{"formula": "ordered Sn1.5Ge0.5SiN4", "sg": "Pm", "case": "+1.5% biaxial strain in the (100) plane", "xc": "LDA", "CBM effective mass [m_0]": 0.26}
{"formula": "MnCoPt2", "sg": "Pmmm", "xc": "PBEsol", "lattice constant a [angstrom]": 2.700, "unit cell dimension b [angstrom]": 3.660, "length of lattice vector c [angstrom]": 5.392, "mass density [g cm⁻³]": 15.71, "average nearest-neighbor distance [angstrom]": 2.638, "shortest Co–X distance (X in the first shell) [angstrom]": 2.633}
{"formula": "As3N5", "sg": "Imm2", "case": "-2.4% biaxial strain in the (100) plane", "xc": "PBEsol+D3(BJ)", "computed band gap E_g [eV]": 1.06}
{"formula": "PbSiGe2", "sg": "P-4m2", "xc": "PET-OMat-S (machine-learned potential)", "bulk elastic modulus [GPa]": 48}
{"formula": "ReMoO6", "sg": "P6/mmm", "case": "+3% biaxial strain in the (10-10) plane", "xc": "PBEsol", "length of lattice vector c [angstrom]": 7.792, "mass density [g cm⁻³]": 5.056, "average nearest-neighbor distance [angstrom]": 1.902, "shortest Re–X distance (X in the first shell) [angstrom]": 1.887, "distance from rhenium to the furthest atom in its first coordination sphere [angstrom]": 1.941, "strain perpendicular to the (10-10) plane [%]": -0.971}
{"formula": "AlCu", "sg": "P4/mmm", "case": "-2.25% uniaxial strain along [110]", "xc": "PET-OMat-S (machine-learned potential)", "remark": "without LO-TO splitting", "maximum zone-center phonon frequency (no LO-TO splitting) [cm^-1]": 262}
{"formula": "WMoRu5Ir", "sg": "Amm2", "case": "+1.2% shear strain between [100] and [001]", "xc": "PBEsol", "computed band gap E_g [eV]": 0.00}
{"formula": "Sc2LuAlO6", "sg": "P-6m2", "case": "at 3 GPa", "xc": "r²SCAN", "hole eff. mass (directional harmonic avg.) [m_0]": 1.380}
{"formula": "CaIrO3-type Ga2O3", "sg": "Cmcm", "xc": "GFN1-xTB (tight binding)", "mean atomic volume [Å³/atom]": 10.3, "lab value": "Ga2O3 (C2/m): volume = 10.44 Å³/atom (273 K, diffraction)"}
{"formula": "ZnGa2S4", "sg": "Fd-3m", "xc": "PBE+D3(BJ)", "formation energy from the elements [eV/atom]": -0.74}
{"formula": "ordered In1.5Ga0.5O3", "sg": "R3", "case": "+0.8% biaxial strain in the (10-10) plane", "xc": "PBEsol", "CBM effective mass [m_0]": 0.16}
{"formula": "CdSnO2", "sg": "P4mm", "case": "at 2 GPa", "xc": "SevenNet-0+D3(BJ) (machine-learned potential)", "mean atomic volume [Å³/atom]": 15.1}
{"formula": "CuAlO2", "sg": "P4mm", "xc": "LDA", "formation energy from the elements [eV/atom]": -1.54}
{"formula": "Ag5NiSn2", "sg": "Pmm2", "case": "at 6 GPa", "xc": "LDA", "distance from tin to the furthest atom in its first coordination sphere [angstrom]": 2.954, "volume change [%]": -4.196}
{"formula": "elpasolite Cs2LiYCl6", "sg": "Fm-3m", "xc": "LDA", "remark": "doubtful", "hole eff. mass (directional harmonic avg.) [m_0]": 1.527}
{"formula": "zinc-blende TaC", "xc": "PBEsol", "density of states within about 0.2 eV of the Fermi energy [states/eV per atom]": 0.360, "mean carrier speed at the Fermi energy [10⁵ m/s]": 6.966, "G_Hill [GPa]": 80.43, "Hill-averaged Young's modulus [GPa]": 216.7, "elastic stiffness coefficient c11 [GPa]": 333.8, "elastic stiffness coefficient c12 [GPa]": 187.1, "lab value": "TaC (Fm-3m): shear modulus = 221 GPa, Young's modulus = 560 GPa"}
{"formula": "Cd3SSe2", "sg": "P-3m1", "xc": "PBEsol", "mean atomic volume [Å³/atom]": 21.5}
{"formula": "Ba2YNbO6", "sg": "Fm-3m", "xc": "SevenNet-l3i5 (machine-learned potential)", "lowest optical-branch frequency at the BZ center (negative for an imaginary mode) [cm^-1]": -83.79}
{"formula": "Mn2NiAg", "sg": "P4/mmm", "xc": "vdW-DF2", "net magnetization [μ_B/atom]": 2.09}
{"formula": "SnSiO4", "sg": "C2221", "xc": "optB88-vdW", "remark": "doubtful: it relaxed to a cell whose proportions differ from the given one's by over 8%", "formation energy from the elements [eV/atom]": -2.06}
{"formula": "β-Ge3N4", "xc": "r2SCAN+D3(BJ)", "remark": "doubtful", "hole eff. mass (directional harmonic avg.) [m_0]": 6.154}
{"formula": "Cu3GeSe4", "case": "free-standing 2D crystal", "xc": "LDA", "formation energy from the elements [eV/atom]": 0.20}
{"formula": "cubic GeTe", "xc": "PBE", "mean atomic volume [Å³/atom]": 27.2, "lab value": "volume = 27.27 Å³/atom (diffraction)"}
{"formula": "GaAlAsSb", "sg": "P3m1", "case": "+5.4% shear strain between [1-100] and [0001]", "xc": "PBEsol", "remark": "without LO-TO splitting", "maximum zone-center phonon frequency (no LO-TO splitting) [cm^-1]": 353}
{"formula": "Si2GeO6", "sg": "C222", "case": "+1% biaxial strain in the (010) plane", "xc": "PBEsol", "remark": "doubtful", "hole eff. mass (directional harmonic avg.) [m_0]": 2.818}
{"formula": "Te3MoO12", "sg": "Im-3m", "xc": "SCAN", "computed E_g^dir [eV]": 0.855}
{"formula": "PbSe", "sg": "Cmcm", "xc": "MACE-MPA-0 (machine-learned potential)", "remark": "doubtful: it includes the strain energy of another functional's geometry", "formation energy from the elements [eV/atom]": -0.51, "lab value": "PbSe (Fm-3m): formation enthalpy = -99.2 kJ/mol (give or take 0.031, by oxide-melt solution calorimetry)"}
{"formula": "V4C3N", "sg": "Pm-3m", "xc": "PBEsol", "formation energy from the elements [eV/atom]": -0.70}
{"formula": "CrTi6C4Si", "sg": "P-6m2", "xc": "PBE", "net magnetization [μ_B/atom]": 0.17}
{"formula": "LaNi3Si2", "sg": "Imma", "xc": "PBE", "formation energy from the elements [eV/atom]": -0.65}
{"formula": "monoclinic K2SnCl6", "xc": "LDA", "remark": "doubtful: it includes the strain energy of another functional's geometry", "ΔE (vs. P4/mnc phase) [meV/atom]": -0.290}
{"formula": "ordered GeS0.5Se0.5", "sg": "Pmn21", "case": "at 1.5 GPa", "xc": "rVV10", "lowest optical-branch frequency at the BZ center (negative for an imaginary mode) [cm^-1]": 36.85}